EAM (force field) run on AgAl in #129 finished: mean atomic volume = 16.8 Å³ per atom [experiment: AgAl (R-3m): volume 17.18 Å³/atom (diffraction)]
DFT (PBEsol) run on Sr2Pd5P2 in P4/mmm, Ba substituting for Sr (16-fold site), 1 in 8 finished: DOS within ~0.4 eV of EF = 0.403 states/eV per atom
DFT-LDA run on Ca2HgI4 in #166, two-dimensional crystal, 1L finished: E_vac − E_CBM = 3.23 eV
DFT (PBEsol) run on PtGeTe(0 0 1) in #198, film thickness 15.6 Å finished: work function = 4.78 eV
HISS run on Ga2SSeTe(0 1 0) in #8, film thickness 7.8 Å finished: calculated minimum direct band gap = 2.989 eV
r2SCAN meta-GGA run on YPo in #225, neutral Y vacancy defect, calculated in a cell of 32 atoms finished: DOS within ~0.4 eV of EF = 0.613 states/eV per atom
EAM (force field) run on MgPd5Ag4 in P4/mmm (remark: doubtful: it relaxed to a cell whose proportions differ from the given one's by over 8%; without LO-TO splitting) finished: highest phonon wavenumber at q = 0 (without LO–TO splitting) = 277 cm^-1
MACE-MPA-0 (machine-learned potential) run on MnRh4NiGa2 in #123, substitutional Zn impurity at the Ni site, 1 of 4 replaced finished: energy of substitution = -1.07 eV
r2SCAN meta-GGA run on Y2IrSi2 in P4/mbm, (100) surface, 6.4 Å film finished: DOS within ~0.2 eV of EF = 0.790 states/eV per atom
r2SCAN meta-GGA run on WC-type niobium nitride in #187, substitutional Mo impurity at the Nb site, 1 of 18 replaced finished: a-axis length = 2.948 Å, c-axis length = 2.872 Å, mean dopant–neighbour distance over the 6 closest atoms = 2.209 Å, volume change per atom = -0.458 %
optB88-vdW run on Hf2Cu3Ga in #69, neutral Hf vacancy defect (next to 10 Cu, 2 Ga and 2 Hf), supercell size: 36 atoms, reference: pure elements (remark: doubtful: it includes the strain energy of another functional's geometry) finished: defect formation enthalpy ΔHf = 2.25 eV
r2SCAN meta-GGA run on PrAlGe in #109 finished: mean atomic volume = 22.9 Å³ per atom [experiment: volume 22.07 Å³/atom (diffraction)]
r2SCAN+SOC run on β′-Mg9Si5 (remark: doubtful: it includes the strain energy of another functional's geometry) finished: heat of formation = -0.13 eV atom⁻¹
DFT (PBEsol) run on LaScHfPt2 in F222 finished: B0 = 117 GPa
r2SCAN meta-GGA run on HfMoSi in Pnma finished: DOS within ~0.4 eV of EF = 0.411 states/eV per atom
HSE06 hybrid DFT run on Ga3BN2As2 in Cm finished: DOS within ~0.4 eV of EF = 0.032 states/eV per atom
DFT (PBEsol) run on orthorhombic barium disilicide, substitutional Cu impurity at the Si site (site 2 of 3), 1 of 16 replaced (remark: doubtful) finished: net spin magnetisation per cell = 0.120 μB, largest atomic spin magnetic moment = 0.007 μB
BEEF-vdW run on Zr3TaS8 in R-3m, sheet, 3 layers finished: calculated E_gap = 0.00 eV
WC run on TiSiC2 in P3m1, (11-20) surface, 9.7 Å film finished: IP = 3.98 eV
r2SCAN meta-GGA run on Cs4IrS2O2 in #2 finished: net magnetic moment μ = 0.11 μ_B/atom
HSE06 hybrid DFT run on Nb3Rh in Pm-3n, Hf substituting for Nb, 1 in 24 finished: DOS within ~0.4 eV of EF = 0.529 states/eV per atom
SCAN+rVV10 run on MgAgCu2(1 0 0) in #139, film thickness 3.8 Å finished: calculated E_gap = 0.00 eV
r2SCAN meta-GGA run on WCo2Al(1 1 0) in #123, film thickness 5.7 Å finished: E_surf = 3.03 J/m2
r2SCAN+SOC run on Ag2In2Sn in P4/mbm (remark: doubtful: it includes the strain energy of another functional's geometry) finished: heat of formation = 0.09 eV atom⁻¹
r2SCAN+rVV10 run on Ir6Al2B in Fm-3m, (111) surface, 18.1 Å film finished: DOS within ~0.2 eV of EF = 0.581 states/eV per atom
PET-OMat-S+D3(BJ) (machine-learned potential) run on In4NP3(11-20) in #156, film thickness 8.0 Å finished: E_surf = 0.63 J/m2
DFT (PBEsol) run on Sc2Mn2CSi2 in #139 finished: B0 = 158 GPa
r2SCAN meta-GGA run on gadolinium oxide, (11-20) slab, ~7 Å thick finished: largest atomic spin magnetic moment = 6.897 μB
vdW-DF run on Li2CaHfF8 in #82, neutral Hf interstitial, supercell size: 24 atoms, reference: pure elements (remark: doubtful: it includes the strain energy of another functional's geometry) finished: defect formation enthalpy ΔHf = 6.11 eV
r2SCAN meta-GGA run on HfTi2VO8, (001) film, about 10 Å thick (on the ordered crystal's own axes), with S for the outermost O finished: net magnetic moment μ = 0.11 μ_B/atom
DFT-LDA run on Li4BaSrO4 in #12 finished: heat of formation = -2.42 eV atom⁻¹
SOGGA11 run on RaFeTeO6 in P312, neutral O vacancy, 27-atom cell finished: net spin magnetisation per cell = 8 μB, largest atomic spin magnetic moment = 2.879 μB